{"compound": "monoclinic In2Ga3As5", "space_group": "C2", "system": "[100] axis strained uniaxially by -2.4%", "method": "SevenNet-l3i5 (machine-learned potential)", "cell volume per atom [A^3/atom]": 25.8}
{"compound": "orthorhombic CoCu", "space_group": "Cmmm", "system": "at a pressure of 10 GPa", "method": "EAM (force field)", "cell volume per atom [A^3/atom]": 10.9}
{"compound": "orthorhombic ZnGeN2", "space_group": "Pna21", "method": "PW91", "cell volume per atom [A^3/atom]": 11.7, "measured": "volume 11.40 Å³/atom (diffraction)"}
{"compound": "orthorhombic Ba3ZrTi2O9", "space_group": "Amm2", "method": "TPSS", "cell volume per atom [A^3/atom]": 13.8}
{"compound": "tetragonal ZnSnO2", "space_group": "P4mm", "system": "at a pressure of 4 GPa", "method": "DFT (LDA)", "cell volume per atom [A^3/atom]": 14.2}
{"compound": "tetragonal ScSr2VO6", "space_group": "P4/mmm", "system": "at a pressure of 2 GPa", "method": "CHGNet 0.3.0 (machine-learned potential)", "cell volume per atom [A^3/atom]": 12.6}
{"compound": "rhombohedral Li2AuCuCd4", "space_group": "R3m", "method": "PET-OMAD-S (machine-learned potential)", "cell volume per atom [A^3/atom]": 16.9}
{"compound": "cubic Ba2HfRuO6", "space_group": "Fm-3m", "system": "[001] axis strained uniaxially by -0.75%", "method": "DFT-PBEsol", "cell volume per atom [A^3/atom]": 13.3}
{"compound": "w-BN", "space_group": "P63mc", "method": "DFT (LDA)", "cell volume per atom [A^3/atom]": 5.8, "measured": "BN (F-43m): volume 5.91 Å³/atom (diffraction)"}
{"compound": "rhombohedral Mg3Zn2O5", "space_group": "R-3m", "system": "[0001] axis strained uniaxially by +1.5%", "method": "SevenNet-l3i5 (machine-learned potential)", "cell volume per atom [A^3/atom]": 9.9}
{"compound": "ScInGa2O6", "space_group": "R3", "system": "at 12 GPa", "method": "MACE-MPA-0 (machine-learned potential)", "cell volume per atom [A^3/atom]": 10.5}
{"compound": "hexagonal SrCuSb", "space_group": "P63/mmc", "system": "(0001) plane strained biaxially by +3%", "method": "vdW-DF2", "cell volume per atom [A^3/atom]": 30.1}
{"compound": "trigonal MgZn2O3", "space_group": "P3m1", "system": "at a pressure of 8 GPa", "method": "PET-MAD-S 1.6 (machine-learned potential)", "cell volume per atom [A^3/atom]": 11.2}
{"compound": "trigonal MgSiN2", "space_group": "P3m1", "system": "at a pressure of 12 GPa", "method": "PW91", "cell volume per atom [A^3/atom]": 10.5}
{"compound": "vysotskite (PdS)", "space_group": "P42/m", "system": "at a pressure of 3 GPa", "method": "DFT-r2SCAN", "cell volume per atom [A^3/atom]": 17.0, "measured": "PdS (P42/m) at ambient pressure: volume 17.07 Å³/atom (diffraction)"}
{"compound": "Si2GeO6", "space_group": "C222", "method": "DFT-PBEsol", "cell volume per atom [A^3/atom]": 14.6}
{"compound": "rhombohedral Fe4GeSi3", "space_group": "R3", "system": "(0001) plane strained biaxially by -1%", "method": "DFT-PBE", "cell volume per atom [A^3/atom]": 11.2}
{"compound": "trigonal In6GaAlN8", "space_group": "P3m1", "method": "DFT (LDA)", "cell volume per atom [A^3/atom]": 13.9}
{"compound": "monoclinic Mg2ZnO3", "space_group": "C2/m", "system": "C2/m ordering, 50% unlike pairs", "method": "DFT-r2SCAN", "cell volume per atom [A^3/atom]": 9.4}
{"compound": "monoclinic Ti2TaNbW4", "space_group": "P2/m", "system": "[100] axis strained uniaxially by -0.75%", "method": "PET-OMat-S (machine-learned potential)", "cell volume per atom [A^3/atom]": 16.6}
{"compound": "cubic Mn2SiO4", "space_group": "Fd-3m", "method": "DFT-PBEsol", "remark": "not the ground state", "cell volume per atom [A^3/atom]": 10.4, "measured": "Mn2SiO4 (Pnma): volume 11.62 Å³/atom (diffraction)"}
{"compound": "rhombohedral Sb8Te9", "space_group": "R-3m", "method": "DFT (LDA)", "cell volume per atom [A^3/atom]": 31.2, "measured": "volume 31.85 Å³/atom (293 K, diffraction)"}
{"compound": "beta-K2CO3", "space_group": "C2/c", "system": "+0.5% uniaxial strain along [010]", "method": "DFT-PBE", "cell volume per atom [A^3/atom]": 16.6, "measured": "unstrained K2CO3 (P21/c): volume 15.66 Å³/atom (diffraction)"}
{"compound": "tetragonal CaPbTi2O6", "space_group": "P4/mmm", "system": "at a pressure of 2 GPa", "method": "CHGNet 0.3.0 (machine-learned potential)", "cell volume per atom [A^3/atom]": 12.0}
{"compound": "cubic Zn3As2", "space_group": "Ia-3", "system": "(001) plane strained biaxially by -1%", "method": "PET-OMat-S (machine-learned potential)", "cell volume per atom [A^3/atom]": 21.0, "measured": "unstrained Zn3As2 (Pn-3m): volume 19.61 Å³/atom (diffraction)"}
{"compound": "TiNbW2Co8", "space_group": "P3m1", "system": "+2.25% biaxial strain in the (11-20) plane", "method": "DFT-PBEsol", "cell volume per atom [A^3/atom]": 12.1}
{"compound": "Mg4S2SeTe", "space_group": "P3m1", "system": "-3% biaxial strain in the (0001) plane", "method": "DFT-PBE", "cell volume per atom [A^3/atom]": 25.6}
{"compound": "cubic CuAg2Sn", "space_group": "Fm-3m", "method": "DFT-PBEsol", "cell volume per atom [A^3/atom]": 17.0}
{"compound": "spinel FeCr2S4", "space_group": "Fd-3m", "system": "at 4 GPa", "method": "DFT-PBE", "cell volume per atom [A^3/atom]": 16.5, "measured": "FeCr2S4 (Fd-3m) at ambient pressure: volume 17.85 Å³/atom (diffraction)"}
{"compound": "Mo2SiGe3", "space_group": "Pm", "method": "DFT-r2SCAN", "cell volume per atom [A^3/atom]": 15.3}
{"compound": "trigonal CdGeCO", "space_group": "P3m1", "method": "r2SCAN+rVV10", "cell volume per atom [A^3/atom]": 15.1}
{"compound": "hexagonal TaNb5C6", "space_group": "P-6", "system": "(0001) plane strained biaxially by -2%", "method": "DFT-r2SCAN", "cell volume per atom [A^3/atom]": 11.9}